Computed values

DFT-HSE06 run on CdIn5 (P4/mmm) finished: volume = 26.0 Å³/atom
TM run on YAgAu2 (P4/mmm) finished: density of states within about 0.2 eV of the Fermi level = 0.596 states/eV per atom, mean Fermi velocity = 5.906 10⁵ m/s
DFT-PBEsol run on Nb2CdC (P63/mmc) finished: lowest optical phonon at the zone centre (negative if imaginary) = 60.61 cm⁻¹, resistivity from phonons at 300 K (in the basal plane) = 48.20 μΩ cm, resistivity from phonons at 300 K (along c) = 36.51 μΩ cm, electron-phonon coupling constant λ = 0.305, electrons' mean free path at 300 K = 5.888 nm
DFT-r2SCAN run on CdPb2HgSTe3 (Pm) (remark: doubtful: the cell and its end members may not have kept one structure) finished: energy of mixing from Cd3HgSTe3 and Pb3HgSTe3 in the Pm structure = 27.23 meV/atom
SevenNet-l3i5 (machine-learned potential) run on SrZrSi2O7 (C2) finished: volume = 13.4 Å³/atom; vs measured: SrZrSi2O7 (P21/c): volume 13.28 Å³/atom (295 K, diffraction)
rMS-RPBEl run on CaCdSn (P63mc) finished: formation energy = -0.54 eV/atom
DFT-PBEsol run on KInS2 (R3m) finished: formation energy = -0.93 eV/atom
CHGNet 0.3.0 (machine-learned potential) run on RbY2InS4 (P-6m2), under biaxial strain of -2% in the (11-20) plane finished: volume = 26.6 Å³/atom
DFT-r2SCAN run on Sr4CuAu (P4/mmm) finished: formation energy = -0.21 eV/atom
HSE06+D3 run on LuAlCl6 (C2) finished: volume = 26.6 Å³/atom
DFT (LDA) run on TaMoAs2 (Imm2), under biaxial strain of -2% in the (100) plane finished: volume = 15.9 Å³/atom
DFT-HSE06 run on Nb2PdSi2 (Immm), +1.5% [100] uniaxial strain (remark: without LO-TO splitting) finished: highest zone-center phonon frequency = 491 cm-1